{"compound": "LaMg3NiIn", "space_group": "No. 63", "method": "r2SCAN, from the Fermi surface", "mean plasma frequency [eV]": 3.99}
{"compound": "Zr2NCl2", "space_group": "No. 164", "method": "r2SCAN+rVV10", "volume [Å³/atom]": 17.9}
{"compound": "Ca3HfBi5", "space_group": "No. 193", "method": "r2SCAN+rVV10", "computed band gap [eV]": 0.00}
{"compound": "D022 TaPd3", "method": "isotropic Eliashberg theory in r2SCAN", "superconducting temperature by isotropic Eliashberg theory in r2SCAN [K]": 0.0}
{"compound": "CrSBr", "space_group": "P42/mmc", "method": "r2SCAN+rVV10", "remark": "the magnetic order is undecided", "net moment [μB/atom]": 1.00, "lab value": "CrSBr (orthorhombic layered van der Waals, Pmmn): saturation moment per atom 0.9167 μB (single crystal, in a saturating field, magnetization)"}
{"compound": "tricalcium diphosphide", "space_group": "No. 62", "method": "r2SCAN+rVV10", "net moment [μB/atom]": 0.00}
{"compound": "HgGeTeO6", "space_group": "No. 149", "method": "r2SCAN", "computed band gap [eV]": 1.31}
{"compound": "ZrCuSn", "space_group": "No. 216", "method": "PBE", "volume [Å³/atom]": 20.2}
{"compound": "HfO(C4O4)", "space_group": "No. 83", "method": "r2SCAN", "electronic permittivity": 3.45}
{"compound": "ThCoH6", "space_group": "No. 166", "method": "r2SCAN", "highest vibration at Γ, without the longitudinal shift [cm⁻¹]": 1728, "lowest optical vibration [cm⁻¹]": 111, "frequency of H in step with its own copies [cm⁻¹]": 1178}
{"compound": "YHTe", "space_group": "No. 187", "system": "temperature: 300, bands: hse06, carriers: holes, doping: 19", "method": "strained cells' stresses (r2SCAN)", "longitudinal modulus, as AMSET was given it [GPa]": 146}
{"compound": "magnesium wolframate", "space_group": "No. 5", "method": "r2SCAN", "energy of formation [eV/atom]": -2.62, "lab value": "MgWO4 (P2/c): formation enthalpy -345.2 kcal/mol (298 K)"}